At the SG4 level, Nb₂TiSi₃Ge₃ [C2, monoclinic] shows a formation enthalpy of -0.6 eV/atom.
At the DFT (r2SCAN) level, the point defect V(Y)× (site 1 of 2) in Y₈Si₅As [I4̄, tetragonal] (28-atom simulation cell) shows a mean outward displacement of first-shell atoms from the defect site of -0.023 angstrom and a maximum host-atom displacement of 0.371 angstrom.
According to PBEsol+D3(BJ), In2SnBi2 [C2/m] (remark: doubtful) has an electronic DOS in a window of about ±0.4 eV centered on the Fermi energy of 0.404 states/eV per atom.
At the DFT (r2SCAN) level, a slab model of the (001) surface of GaNiO₃ (~9 Å thick ({0001} of the parent hexagonal lattice), outermost Ga replaced by Al) shows a VBM depth below vacuum of 6.0 eV.
At the BEEF-vdW level, B substituting for C (next to 4 Si) in Ge7Si7C2 [P1] (1 in 4) (remark: doubtful: it includes the strain energy of another functional's geometry) shows a ΔE_sub of -1.1 eV.
At the PET-OMat-S (machine-learned potential) level, Pb4CdTeSSe3 [Pm] shows a max. Γ phonon freq. (computed cell) of 198.4 cm-1 and an energy of mixing ΔE_mix (reference states: Pb₄CdS₂Se₃ and Pb₄CdTe₂Se₃, both in space group R3m) of 6.045 meV atom⁻¹.
At the DFT (r2SCAN) level, a neutral Se vacancy in FeTeSe [P2/m] (24-atom cell) (remark: doubtful) shows a mean outward displacement of first-shell atoms from the defect site of 0.203 angstrom and a maximum host-atom displacement of 0.236 angstrom.
According to r2SCAN+rVV10, the point defect Ge(Si) in SnMg₂SiN₄ [I4̄2m, tetragonal] (1 out of 5) has a ΔE_sub of 2.4 eV.
According to HSEsol, a (100)-oriented RhIrW₂ surface [I4/mmm, tetragonal] (7.7 Å thick film) has a WF of 4.9 eV.
At the r2SCAN+rVV10 level, the point defect F(B) in NiB [Cmcm, orthorhombic] (1 out of 12) shows a ΔE_sub of 0.5 eV.
At the HSE06+D3(BJ) level, a two-dimensional (2D) nanosheet of UO₂F₂ [R3̄m, rhombohedral] (1 monolayer) shows a VBM depth below vacuum of 10.4 eV.
According to r2SCAN+rVV10, the point defect V(Fe)× in PtCo₂Fe [P4/mmm, tetragonal] (32-atom simulation cell) has an electronic DOS in a window of about ±0.4 eV centered on the Fermi energy of 0.733 states/eV per atom, a spin polarization near the Fermi level of -65.86 %, a cell spin magnetic moment of 54.9 μB and a highest spin magnetic moment among all atomic sites of 3.215 μB.
At the DFT (r2SCAN) level, the point defect V(Ge)× in Pt₂Ge [I4/mmm, tetragonal] (24-atom simulation cell) shows a mean outward displacement of first-shell atoms from the defect site of -0.082 angstrom and a maximum host-atom displacement of 0.083 angstrom.
At the HSEsol level, FeLaO₃ [Pnma, orthorhombic] shows a highest spin magnetic moment among all atomic sites of 4.115 μB. In the lab, it shows an ordered moment of 4.6 μB (orthorhombic perovskite, for Fe).
According to OFR2, the (001) surface of CaIrGaAl [C2/m] (21.3 Å film) (remark: doubtful: it includes the strain energy of another functional's geometry) has a surface energy of 1.2 J/m2.
According to DFT (r2SCAN), a (100)-oriented K2NiF4-type RuSr₂O₄ surface (3.8 Å thick film) has a surface energy of 1.0 J/m2.
According to DFT-PBEsol, the point defect V(Pd)× (site 2 of 2) in In₆Pd₆Ca [C2/m, monoclinic] (relative to the pure elements, supercell of 26 atoms) has an E_form of 1.6 eV.
According to PET-MAD-S 1.6 (machine-learned potential), Ti₆N₅ [C2/m, monoclinic] (remark: without LO-TO splitting) has a highest-frequency Γ mode without LO–TO splitting of 616 cm-1.
At the DFT (r2SCAN) level, the point defect Oᵢ× in KB₂SbO₆ [R3̄, rhombohedral] (40-atom simulation cell) shows a maximum host-atom displacement of 1.242 angstrom.
At the hybrid DFT (HSE06) level, the point defect Bi(Mg) (site 2 of 2) in Zn₃Mg₂SSe₄ [R3m, rhombohedral] (1 out of 8) shows a theoretical largest gap near E_F of 1.722 eV, a theoretical energy of the lowest unoccupied state relative to the highest occupied state of 0.000 eV, a cell spin magnetic moment of 1 μB and a highest spin magnetic moment among all atomic sites of 0.295 μB.
According to SCAN, the point defect V(Pd)× (site 2 of 2) in ordered PdSe₀.₅S₁.₅ [Pc, monoclinic] (relative to the pure elements, supercell of 24 atoms) (remark: doubtful: it includes the strain energy of another functional's geometry) has an E_form of 2.0 eV.
According to hybrid DFT (HSE06), a (112̄0)-oriented Zn₂KRbP₂ surface [P3̄m1, trigonal] (6.1 Å thick film) has a surface energy of 0.5 J/m2.
At the HSE06+D3(BJ) level, AlGa₃Se₃S [P6₃mc, hexagonal] shows a theoretical largest gap near E_F of 1.936 eV and a theoretical energy of the lowest unoccupied state relative to the highest occupied state of 1.936 eV.
According to DFT (r2SCAN), a (010)-oriented AgCs₂Cl₇ surface [I4/mmm, tetragonal] (15.1 Å thick film) has a conduction band minimum below the vacuum level of 6.2 eV.